PBE0@PBE gives the ordered In0.25Ga0.25Al0.5N(100) surface in I-4 (t_film = 4.5 Å) a calculated Eg of 2.50 eV.
MACE-MPA-0 (machine-learned potential) predicts that a neutral W monovacancy (V_W) in NbWSe4 in P-6m2 (24-atom supercell, referenced to the pure elements) (remark: doubtful: it includes the strain energy of another functional's geometry) has an E_f of 2.89 eV.
vdW-DF2 predicts that ScCuSi in P-62m has a V/N of 16.6 A^3/atom.
DFT (PBEsol) gives PtNiSi in I-4m2 (remark: without LO-TO splitting) a highest phonon wavenumber at q = 0 (without LO–TO splitting) of 373 cm⁻¹.
vdW-DF2 gives W2MoS3Se3 in Cm a V/N of 22.2 A^3/atom.
PBE0 predicts that zinc-blende ZnS in F-43m has a calculated widest DOS gap near the Fermi level EF of 4.077 eV and a calculated energy gap between occupied and unoccupied states of 4.077 eV. Experiment gives it a band gap of 3.68 eV (cubic, 298 K).
DFT (PBEsol) predicts that neutral Mg on the Ge site (Mg_Ge) in ordered MgSn0.5Ge0.5O3 in R3 (40-atom supercell, referenced to the pure elements) (remark: doubtful) has an E_f of 2.79 eV.
DFT (PBE) predicts that CaTiSiO5 in C2/c has a calculated widest DOS gap near the Fermi level EF of 3.087 eV and a calculated energy gap between occupied and unoccupied states of 3.087 eV.
r2SCAN meta-GGA gives RuNiSi2 in Pmn21 a lattice parameter a of 3.033 angstrom, a lattice constant b of 5.421 angstrom, a lattice constant c of 6.197 angstrom, a ρ_calc of 7.037 g/cc, an average nearest-neighbor distance ⟨dNN⟩ of 2.333 angstrom and a shortest interatomic distance of 2.332 angstrom.
DFT-LDA predicts that an ultrathin sheet of SnPtS2Se2 in C2/m (thickness of 2 layers) has a calculated direct band gap of 0.896 eV.
LAK gives a neutral Ta monovacancy (V_Ta) in Be2YTaSi2 in P-3m1 (24-atom supercell, referenced to the pure elements) (remark: doubtful: it includes the strain energy of another functional's geometry) an E_f of 2.81 eV.
DFT (PBEsol) predicts that L12 HfAl3 in Pm-3m has a density of states within about 0.2 eV of the Fermi energy of 0.445 states/eV per atom.
PET-OMat-S (machine-learned potential) predicts that the Heusler Co2NiGe(110) surface in Fm-3m (t_film = 5.9 Å) has a surface energy per unit area of 1.69 J m⁻².
DFT (PBEsol) predicts that Ba2Mg4PbSb3 in P-4m2 (remark: doubtful: the cell and its end members may not have kept one structure) has an enthalpy of mixing ΔH_mix from the P4/nmm end members BaMg2Pb2 and BaMg2Sb2 of 6.859 meV atom⁻¹.
DFT (PBE) gives TiO2 in P3121 a V/N of 20.1 A^3/atom. Experimentally, TiO2 (P42/mnm) has a volume of 10.38 Å³/atom (diffraction).
DFT (PBEsol) predicts that the HfPtSi(001) surface in Pnma (t_film = 7.5 Å) has an average nearest-neighbor distance ⟨dNN⟩ of 2.541 angstrom, a film thickness t from the outermost nuclear positions of 6.085 angstrom and a shortest interatomic distance of 2.430 angstrom.
r2SCAN meta-GGA gives C incorporated on the N sublattice (C_N) in HfAlN in Pmn21 (x_C = 12.5%) a density of states within about 0.4 eV of the Fermi energy of 0.166 states/eV per atom.
BLYP predicts that the NbCd3(111) surface in Pm-3m (t_film = 9.8 Å) (remark: doubtful: it includes the strain energy of another functional's geometry) has a surface energy per unit area of 0.95 J m⁻².
DFT-LDA predicts that In5NAs4 in R3m has a density of states within about 0.2 eV of the Fermi energy of 0.109 states/eV per atom.
PBE+D3 predicts that ordered In0.25Ga0.5Al0.25Sb0.25As0.75 in Cm (remark: doubtful: it includes the strain energy of another functional's geometry) has an enthalpy of formation of -0.29 eV/atom.
DFT (PBEsol) predicts that Mn on a lattice site (Mn_Au) in body-centered cubic Au (site fraction 1/32) has a substitution energy of 2.04 eV.
MACE-MPA-0 (machine-learned potential) gives CaZnCu4O6 in Pmm2 a V/N of 11.6 A^3/atom.
DFT-LDA gives a (100) film of CoP (about 8 Å thick, with B for the outermost P) a density of states within about 0.2 eV of the Fermi energy of 0.627 states/eV per atom.
optB88-vdW gives LiPdGa2 in Fm-3m a density of states within about 0.2 eV of the Fermi energy of 0.279 states/eV per atom and a mean carrier speed at the Fermi energy of 9.984 10⁵ m/s.
DFT (PBEsol) predicts that C54-TiSi2 has a V/N of 13.8 A^3/atom. When TiSi2 (Fddd) is measured, the volume is 14.14 Å³/atom (diffraction).
DFT (PBE) predicts that Si substituting for Sb in half-Heusler ZrCoSb in F-43m (1 in 8) (remark: doubtful: it includes the strain energy of another functional's geometry) has a substitution energy of 0.52 eV.
revPBE+D3 predicts that the GaIn2PAs2(100) surface in I-4m2 (t_film = 6.3 Å) has an electron affinity (EA) of 4.38 eV.
DFT (PBE) gives HgSnCO in R3m (remark: without LO-TO splitting) a highest phonon wavenumber at q = 0 (without LO–TO splitting) of 566 cm⁻¹.
DFT (PBE) predicts that Al incorporated on the Ti sublattice (Al_Ti) in TiSnSe4 in P-3m1 (+1% biaxial strain in the (0001) plane, 1/4 doping) (remark: doubtful: it includes the strain energy of another functional's geometry) has a substitution energy of 1.74 eV.
DFT (PBEsol) predicts that Ta3Nb3C2N in P3 has a calculated Eg of 0.00 eV.
RPBE+D3 predicts that a neutral Al-on-Li antisite in LiAlO2 in P41212 (32-atom cell, from the pure elements) (remark: doubtful: it includes the strain energy of another functional's geometry) has an E_f of 4.25 eV.
DFT (PBE) predicts that the (110) surface of MnPtSb in F-43m (4.4 Å film) has a density of states within about 0.2 eV of the Fermi energy of 0.728 states/eV per atom, a near-EF spin polarization of 46.43 % and a maximum atom-resolved spin moment of 3.985 μB.